DFT results

Compound & Space group & Case & Theory & Remark & Result & measured \\
\hline
B19 VPt & #51 & - & r2SCAN & - & enthalpy of formation -0.68 eV atom⁻¹ & - \\
NbS$_4$ & #72 & - & HSEsol & - & magnetic moment per atom 0.00 μ_B/atom & - \\
CsFeZnAs$_2$ & #129 & - & r2SCAN & - & max. atomic moment 2.91 μ_B; magnetization 0.00 T; magnitude of the spin polarization at the Fermi level 0.0 %; energy of the lowest non-ferromagnetic order relative to the ferromagnetic state -381 meV per magnetic atom & - \\
lepidocrocite (FeO$_2$H) & #63 & - & r2SCAN & - & shear modulus 69 GPa; Young's modulus 183 GPa & - \\
YCu$_7$O$_{12}$ & #204 & - & r2SCAN & - & magnetic moment per atom 0.00 μ_B/atom & - \\
RbCr$_2$H$_5$S & #38 & - & r2SCAN & - & magnetic moment per atom 0.00 μ_B/atom & - \\
double perovskite NaBa$_2$ReO$_6$ & - & - & r2SCAN & - & calculated density 6.74 g/cm³; energy relative to the most stable decomposition products -99 meV/atom; atomization energy per atom 5.52 eV atom⁻¹ & - \\
Ba$_2$Fe$_2$O$_5$ & #187 & - & r2SCAN & - & enthalpy of formation -2.31 eV atom⁻¹ & - \\
K$_3$CrSe$_3$ & #193 & - & PBE & - & enthalpy of formation -0.87 eV atom⁻¹ & - \\
GdO3H4Cl & P21/m & - & a learned potential, which relaxed it where DFT didn't & - & MLIP-relaxed volume 10.24 Å^3/atom; E$_{form}$ (relaxed and evaluated with an ML potential) -1.918 eV atom⁻¹; ΔE$_{hull}$ from MLFF-only structural relaxation 12 meV/atom & - \\
CaYSnN$_3$ & #156 & - & r2SCAN & - & average volume per atom 13.7 Å^3/atom & - \\
Hf$_7$O$_8$N$_4$ & #1 & gap: HSE06, wavelength: 589, thickness: 500 & r²SCAN+rVV10 with independent particles and HSE06's gap, where absorption reaches 1 per μm & by direct transitions alone, 0.12 eV above the indirect gap & threshold energy hν for an absorption coefficient of 1 per micron 4.74 eV & - \\
RbPaSe$_3$ & #166 & - & r²SCAN+rVV10 & - & calculated density 5.30 g/cm³; energy relative to the most stable decomposition products 38 meV/atom; atomization energy per atom 4.67 eV atom⁻¹ & - \\
YNp$_2$CN$_2$ & #129 & - & r2SCAN & the magnetic order is undecided & max. atomic moment 2.93 μ_B; magnetization 0.00 T; magnitude of the spin polarization at the Fermi level 0.0 %; energy of the lowest non-ferromagnetic order relative to the ferromagnetic state -62 meV per magnetic atom & - \\
CuNbO$_3$ & #12 & - & r²SCANh & - & calculated minimum direct energy gap 2.04 eV; calculated density 4.96 g/cm³ & smallest direct gap = 2.09 eV (powder, diffuse reflectance) \\
LuOBr & #166 & - & r²SCAN+rVV10 & - & shear modulus 23 GPa; Young's modulus 59 GPa & - \\
blossite (Cu$_2$V$_2$O$_7$) & - & - & a study of an altermagnet's splitting in HSE06 (with r²SCAN+U's k-mesh correction) & from a coarse k-mesh & HSE06 mean altermagnetic band splitting 0.015 eV & - \\
SrMnIrO$_6$ & #163 & - & r2SCAN & - & magnetic moment per atom 0.00 μ_B/atom & - \\
RhPb$_2$ & #140 & - & r2SCAN & - & calculated density 12.90 g/cm³; energy relative to the most stable decomposition products 7 meV/atom; DOS(E$_F$) 0.50 per eV per atom & - \\
KFePdF$_6$ & #74 & - & r²SCAN+U & - & enthalpy of formation -2.32 eV atom⁻¹ & - \\
TlSr$_2$MnO$_5$ & #46 & element: Mn & PBEsol+U+V (U and V by linear response) & - & PBEsol+U+V max. site moment 3.21 μ_B & - \\
K$_2$NiIrO$_6$ & #15 & - & r²SCAN+U & - & max. atomic moment 0.91 μ_B; magnetization 0.00 T; energy of the lowest non-ferromagnetic order relative to the ferromagnetic state -13 meV per magnetic atom & - \\
SrLaTcN$_4$ & #4 & - & HSE06 & - & calculated band gap 2.90 eV & - \\
Ni$_3$IrTa$_2$Te$_4$ & #11 & - & r²SCAN+rVV10 & - & average volume per atom 20.4 Å^3/atom & - \\
KLiMg$_2$As$_2$ & #129 & - & r²SCAN+rVV10 & - & average volume per atom 23.0 Å^3/atom & - \\
LaWN$_3$ & #63 & - & r2SCAN & - & calculated density 7.16 g/cm³; energy relative to the most stable decomposition products 33 meV/atom; atomization energy per atom 6.44 eV atom⁻¹ & - \\
TiF$_2$ & #136 & - & a test of r²SCAN+U's magnetic order (no splitting calculated) & - & HSE06 mean altermagnetic band splitting 0.000 eV & - \\
NaHF$_2$ & #166 & - & r²SCAN+rVV10 & - & magnetic moment per atom 0.00 μ_B/atom & - \\
MgTa$_3$C$_4$ & #166 & - & PBEsol & - & magnetic moment per atom 0.00 μ_B/atom & - \\
CaPtIn & Pnma & - & derived from the RPA on formation and cohesion (on PBEsol's orbitals) & - & RPA formation energy per Ca atom -2.54 eV & - \\
PbMn$_3$O$_6$ & #146 & - & r2SCAN & - & max. atomic moment 3.95 μ_B; magnetization 0.51 T; energy of the lowest non-ferromagnetic order relative to the ferromagnetic state -52 meV per magnetic atom & - \\
YCo & #221 & ISPIN = 1 & r2SCAN & - & average volume per atom 18.4 Å^3/atom & - \\